Simulation summary

With vdW-DF3-opt1, we obtain for C24H18N6 [P-1] (at 1.5 GPa) (remark: doubtful: the gap is so narrow that the bands may be crossed or inverted) a theoretical band gap of 0.11 eV. With GFN1-xTB (tight binding), we obtain for trigonal NbWZr2S8 [P3m1] (remark: doubtful: it relaxed to a cell whose proportions differ from the given one's by over 8%) a theoretical band gap of 0.00 eV. Calculations on monoclinic ordered GaSe0.5S0.5 [Cm] (under uniaxial strain of -3% in the [100] direction) with DSH (remark: doubtful: the step to a band edge, which was taken from another method's bands, may not hold here) yield a theoretical band gap of 2.27 eV. With HSE06, we obtain for triclinic CoPtSe4 [P1] a theoretical band gap of 0.00 eV. With HSE06, we obtain for orthorhombic La4Au3Ge [Pmm2] a theoretical band gap of 0.00 eV. With HSE06, we obtain for orthorhombic ordered CdS0.6Te0.4 [Imm2] (ε_biax = -0.75% in the (010) plane) a theoretical band gap of 1.10 eV. Measurements on CdS0.6Te0.4 (alloy) find an optical gap of 1.54 eV (film, direct allowed transition, Tauc plot). Calculations on tetragonal ordered Ta0.5Nb0.5Zn2Tl [P4/mmm] (biaxially strained by +1% in the (110) plane, cell otherwise fixed) with GGA-PBEsol yield a theoretical band gap of 0.00 eV. With HSE06, we obtain for trigonal VSn4S10 [P-3m1] (remark: doubtful) a theoretical band gap of 0.44 eV. With LDA, we obtain for CoPt2Pd [P4/mmm] (spins up-down-up-down) a theoretical band gap of 0.00 eV. With HSE06, we obtain for In2PbF4 [I4/mmm] a theoretical band gap of 1.76 eV. Calculations on ZnCd2Sn3O6 [P4mm] with LDA yield a theoretical band gap of 0.00 eV. With GGA-PBEsol, we obtain for rutile-type RuO2 (ε_biax = +1% in the (110) plane) a theoretical band gap of 0.00 eV. When unstrained RuO2 (P42/mnm) is measured, the band gap is 0 eV (a metal, no gap). Calculations on tetragonal TaV4W5 [P4/mmm] with LDA yield a theoretical band gap of 0.00 eV. With SG4, we obtain for ZrIrCo [Imma] a theoretical band gap of 0.00 eV. With HSE06, we obtain for CrPd2O6 [C2/m] (spins alternating (010) planes) a theoretical band gap of 1.31 eV. Calculations on TaMo [Pm-3m] (on the lattice of MoW) with HSE12s yield a theoretical band gap of 0.00 eV.